First-principles data

| compound | space group | case | method | remark | result | experiment |
|---|---|---|---|---|---|---|
| BiTa₃(PO₄)₆ | #146 | - | r2SCAN | signs depend on the cell's orientation | piezoelectric charge coefficient d11 -0.7 pC/N; piezoelectric charge coefficient d14 -1.1 pC/N; piezoelectric charge coefficient d15 0.0 pC/N; piezoelectric charge coefficient d22 1.3 pC/N; piezoelectric charge coefficient d31 2.0 pC/N; piezoelectric charge coefficient d33 -1.7 pC/N | - |
| BaSr₂Sb₂ | #164 | - | HSE06+SOC | - | intrinsic carrier concentration at 900 K 1e+16 cm⁻³ | - |
| monoclinic praseodymium aluminum borate | - | - | r2SCAN | - | square root of the a-axis mean-square displacement of B at 298 K 0.065 Å; square root of the b-axis mean-square displacement of B at 298 K 0.060 Å; B c-axis RMS displacement at 298 K 0.068 Å; square root of the a-axis mean-square displacement of O at 298 K 0.074 Å; square root of the b-axis mean-square displacement of O at 298 K 0.068 Å; O c-axis RMS displacement at 298 K 0.078 Å | - |
| Rb₂SrP₂O₇ | #15 | - | r2SCAN | - | square root of the a-axis mean-square displacement of P at 298 K 0.093 Å; square root of the b-axis mean-square displacement of P at 298 K 0.090 Å; P c-axis RMS displacement at 298 K 0.093 Å; square root of the a-axis mean-square displacement of O at 298 K 0.136 Å; square root of the b-axis mean-square displacement of O at 298 K 0.119 Å; O c-axis RMS displacement at 298 K 0.137 Å | - |
| TlBr | Cmcm | holes | r2SCAN+SOC | - | Seebeck coefficient α for a doping density of 1e+18/cm³ at 600 K 571 μV/K; Seebeck coefficient α for a doping density of 1e+19/cm³ at 600 K 375 μV/K; Seebeck coefficient α for a doping density of 1e+20/cm³ at 600 K 195 μV/K; Seebeck coefficient α for a doping density of 1e+21/cm³ at 600 K 90 μV/K | - |
| Ba3GeO4 | Pmn21 | holes | r2SCAN+SOC | - | (PF/τ)_max (300 K, abs(S) ≥ 100 μV/K) 11 ×10¹⁰ W/(m K² s) | - |
| CoUO₄ | #74 | - | r2SCAN+U | - | net magnetization 0.0 Bohr magnetons per atom | - |
| alpha-divanadium carbide | - | - | r2SCAN | - | V phonon band center 273 cm⁻¹; C phonon band center 639 cm⁻¹ | - |
| 57R-silicon carbide | - | - | r2SCAN | - | vibrational frequency with the highest IR intensity 800 cm⁻¹; intensity of the strongest IR band 1641 km/mol; total IR intensity 2584 km/mol; maximum polar-mode LO frequency ωLO 978 cm⁻¹ | SiC (3C, F-43m): zone-centre LO phonon = 972.7 cm⁻¹ (single crystal, 298 K, zero-pressure value of fit to pressure-dependent data, Raman scattering) |
| Rb₃Sc₃ThTe₈ | #166 | - | r2SCAN+rVV10 | - | one-dimensional rms displacement of Rb atoms at 298 K 0.150 Å; one-dimensional rms displacement of Sc atoms at 298 K 0.111 Å; one-dimensional rms displacement of Th atoms at 298 K 0.110 Å; one-dimensional rms displacement of Te atoms at 298 K 0.110 Å | - |
| orthorhombic Nd₂TiO₅ | - | at a temperature of 600 K | r2SCAN | - | lattice thermal conductivity along the a axis 2.4 W m-1 K-1; κ_lat (b axis) 4.3 W m-1 K-1; c-axis lattice thermal conductivity 2.3 W m-1 K-1 | - |
| Ca₃Ir₄Ge₄ | #217 | - | PBEsol+SOC | - | intrinsic resistivity at 300 K 190 μΩ cm | resistivity = 400 μΩ cm (polycrystal, 300 K, four-probe) |
| Bi₁₄WO₂₄ | #1 | - | r2SCAN | signs depend on the cell's orientation | nonlinear optical coefficient d33 -2.17 pm/V; nonlinear optical coefficient d13 -0.88 pm/V; nonlinear optical coefficient d32 0.79 pm/V; nonlinear optical coefficient d31 0.67 pm/V; nonlinear optical coefficient d16 0.64 pm/V; nonlinear optical coefficient d12 -0.58 pm/V | - |
| gadolinium fluorosulfide | #129 | - | r2SCAN | - | Gd phonon band center 119 cm⁻¹; S phonon band center 250 cm⁻¹; F phonon band center 269 cm⁻¹ | - |
| SrMg₁₄NiO₁₆ | #123 | - | r2SCAN+U | - | Sr c-axis RMS displacement at 298 K 0.049 Å; u_rms,⊥c(Sr, 298 K) 0.077 Å; Mg c-axis RMS displacement at 298 K 0.072 Å; u_rms,⊥c(Mg, 298 K) 0.069 Å; Ni c-axis RMS displacement at 298 K 0.066 Å; u_rms,⊥c(Ni, 298 K) 0.059 Å | - |
| GaAlSb2 | I-42d | - | r2SCAN+rVV10 | - | temperature derivative of thermal pressure in the a direction at 300 K 0.93 MPa/K; b-axis thermal pressure coefficient at 300 K 0.93 MPa/K; ∂Pc/∂T at constant strain at 300 K 0.91 MPa/K | - |
| K₂Mn₃(HPO₃)₄ | #166 | - | r2SCAN+U | - | P c-axis RMS displacement at 298 K 0.098 Å; u_rms,⊥c(P, 298 K) 0.082 Å; O c-axis RMS displacement at 298 K 0.126 Å; u_rms,⊥c(O, 298 K) 0.105 Å | - |
| MnSnS3 | Pnma | - | r2SCAN+rVV10 | - | square root of the a-axis mean-square displacement of Mn at 298 K 0.129 Å; square root of the b-axis mean-square displacement of Mn at 298 K 0.086 Å; Mn c-axis RMS displacement at 298 K 0.096 Å; square root of the a-axis mean-square displacement of Sn at 298 K 0.164 Å; square root of the b-axis mean-square displacement of Sn at 298 K 0.125 Å; Sn c-axis RMS displacement at 298 K 0.184 Å | - |
| Cs₂PtC₂ | #164 | - | HSE06+SOC | - | intrinsic carrier concentration at 900 K 1.5e+16 cm⁻³ | - |
| Rb₄AuICl₂ | #10 | - | r2SCAN | - | electron-phonon contribution to the band gap temperature coefficient at 300 K (fixed lattice) -1.65 meV/K; zero-point vibrational correction to the bandgap without lattice expansion -227 meV; fixed-lattice el-ph ΔEg(300 K) including ZPR -622 meV | - |
| BaNb₂V₂O₁₁ | #166 | mobile holes (h⁺) | r2SCAN+SOC | - | peak thermoelectric power factor per relaxation time at 300 K 11 ×10¹⁰ W/(m K² s); peak thermoelectric power factor per relaxation time at 600 K 25 ×10¹⁰ W/(m K² s); peak thermoelectric power factor per relaxation time at 900 K 33 ×10¹⁰ W/(m K² s) | - |
| C2AS | #4 | - | r2SCAN | - | vibrational free energy at 50 K 83 meV/atom; vibrational free energy at 100 K 82 meV/atom; vibrational free energy at 200 K 74 meV/atom; vibrational free energy at 298 K 60 meV/atom; vibrational free energy at 600 K -15 meV/atom; vibrational free energy at 1000 K -168 meV/atom | - |
| Ga₂GeSe | #122 | at a temperature of 300 K | r2SCAN | - | 50% thermal conductivity accumulation frequency 47 cm⁻¹; 90% thermal conductivity accumulation frequency 110 cm⁻¹ | - |
| PrNiGa2 | Cmmm | - | r2SCAN | - | superconducting gap Δ neglecting 4f magnetic moments 0.38 meV; spread in the superconducting gap Δ (no 4f moments) 91 %; London penetration depth λL without 4f magnetic moments 57 nm; superconducting coherence length without 4f magnetic moments 170 nm; γ (with electron-phonon mass enhancement) 9.2 mJ/(K² mol of formula units); Fermi-level density of states g(EF) summed over spin 0.59 per eV per atom | - |
| SrLa2O4 | Fd-3m | at 300 K | r2SCAN | - | lattice thermal conductivity 7.9 W m-1 K-1; lattice thermal conductivity κ_pure of isotopically pure material 7.9 W m-1 K-1; lattice thermal conductivity κL for 100 nm grains 4.1 W m-1 K-1; thermal diffusivity α (lattice only) 4.3 mm²/s; constant-volume heat capacity 1.86 MJ/(m³ K); Cv-weighted anharmonic phonon linewidth as % of frequency 2.6 | - |
| CeHf3O8 | P1 | at 600 K | r2SCAN | - | lattice thermal conductivity 2.9 W m-1 K-1; lattice thermal conductivity κ_pure of isotopically pure material 2.9 W m-1 K-1; lattice thermal conductivity κL for 100 nm grains 2.5 W m-1 K-1; thermal diffusivity α (lattice only) 0.87 mm²/s; constant-volume heat capacity 3.27 MJ/(m³ K); Cv-weighted anharmonic phonon linewidth as % of frequency 5.5 | - |
| γ-iron oxyhydroxide | #36 | - | r2SCAN+U+rVV10 | without LO-TO splitting | maximum zone-center phonon frequency (no LO-TO splitting) 3131 cm⁻¹ | FeO(OH) (alpha, orthorhombic goethite, Pnma): highest zone-centre phonon = 3082 cm⁻¹ (single crystal, 300 K, Raman) |
| BaCoNb₂O₈ | #2 | at a temperature of 600 K | r2SCAN+U | - | phonon frequency below which 50% of the heat is carried for a grain size of 100 nm 78 cm⁻¹; phonon frequency below which 90% of the heat is carried for a grain size of 100 nm 632 cm⁻¹ | - |
| BaY₂MgO₅ | #71 | at a temperature of 300 K | r2SCAN | - | median mean free path Λ of thermal energy carriers 5.9 nm; κ-weighted median phonon speed 3.0 km/s; thermal-conductivity-weighted median phonon lifetime 2.8 ps | - |
| InOBr | Pmmn | - | HSE06 | - | electronic dielectric constant 3.73; refractive index (RI) 1.93; refractive index anisotropy (Δn) 0.212; sub-bandgap reflectance 0.101; clamped-ion polarisability 7.25 Å³ per formula unit | - |
| VNiP | #62 | - | r2SCAN | - | maximum phonon frequency 420 cm⁻¹; phonon band center 261 cm⁻¹; Debye temperature θD from the average phonon frequency 501 K; largest phonon DOS gap 73 cm⁻¹; zero-point vibrational energy (ZPVE) 48.6 meV/atom; heat capacity per unit mass at constant volume and 298 K 0.462 J/g·K | - |
| Ti₂Ag | #139 | silver 3d5/2 core state | HSE06 | - | electron binding energy with the Fermi level taken as zero 366.65 eV | - |